crystal & symmetry & system & lab value & theory & calculated band gap E_g [eV] \\
\hline
Ga4NP2As & Pmm2 & on the lattice of Al4NP2As & - & HSE06 & 1.10 \\
AgYF₄ & P4/mmm & - & - & HSE06 & 4.75 \\
BiSbGeO5 & Cm & +0.8% uniaxial strain along [001] & - & r²SCAN0 & 4.72 \\
WZrS₂Te₂ & P3m1 & under an applied pressure of 2 GPa & - & HSE06 & 0.00 \\
AlRu₂Nb & Fm-3m & - & - & PBEsol+DMFT & 0.00 \\
ZrYBa₂O₆ & C2/m & under biaxial strain of -1.2% in the (001) plane & - & HSE06 & 0.00 \\
La₃K₃S₃TeSe₂ & Cm & - & - & HSE06 & 2.91 \\
SrSnO₃ (strontium stannate) & R-3c & - & SrSnO3 (Pnma): band gap = 4.16 eV & DD-r²SCANH & 4.74 \\
MgFeNi2C & P4/mmm & -1% uniaxial strain along [100] & - & LDA & 0.00 \\
wurtzite ZnO & P63mc & +1.2% biaxial strain in the (10-10) plane & unstrained ZnO (wurtzite, P63mc): band gap = 3.4 eV (300 K) & r2SCAN & 1.18 \\
Ga₄HgSb₄Te & R3m & +2% axial strain along [11-20] at fixed cross-section & - & B3PW91 & 0.47 \\
La2LuY3Bi6 & C2/m & - & - & HSE06 & 0.00 \\
KSiO₂H & Cmcm & fixed KCO₂H cell & - & HSE06 & 3.06 \\
Ca₂SrTe₃ & P-3m1 & - & - & HSE12 & 2.62 \\
NbLiSe₃ & R3c & - & - & PBEsol & 0.45 \\
V₄C₂AsSe & P-6m2 & - & - & PBEsol & 0.00 \\
CdCu₂I₄ & I-42m & - & - & HSE06 & 2.68 \\
Cs2PdF6 & P-3m1 & at 20 GPa & - & r²SCANh & 3.72 \\
La2Ir & P-3m1 & - & - & HSE06 & 0.00 \\
Au₂Rb₄HCl & P2/m & - & - & HISS & 3.17 \\
Al₃NiPtCu & P4mm & - & - & M06-SX & 0.00 \\
ordered CuGa₀.₂₅Al₀.₇₅ & P4/mmm & - & - & SCAN & 0.00 \\
ordered AgI₀.₅Cl₀.₅ & P4/mmm & - & - & HSEsol & 1.37 \\
InAl3P4 & Amm2 & - & - & LDA & 1.26 \\
ZnLaSi & I4₁md & - & - & HSE03 & 0.00 \\
Zr2SnPtS8 & P3m1 & on the lattice of Zr2SnPtSe8 & - & HSE06+D3(BJ) & 1.50 \\
rhombohedral Al4C3 & R-3m & +3.38% shear strain between [1-100] and [0001] & unstrained Al4C3 (R-3m): band gap = 2.3 eV (single crystal, optical absorption) & HSE06 & 2.12 \\
Al₂B₄N₅P & R3 & - & - & LDA & 3.29 \\
LiNa₃K₂Cs₂Te₄ & Fmm2 & - & - & HISS & 3.06 \\
InMgSrRb & F-43m & - & - & HSE06 & 0.00 \\
NaLuS₂ (sodium lutetium sulfide) & R-3m & - & - & LDA & 2.02 \\
PtRu & P4/mmm & +6.75% shear, axes [100] and [001] & - & PBEsol+DMFT & 0.00 \\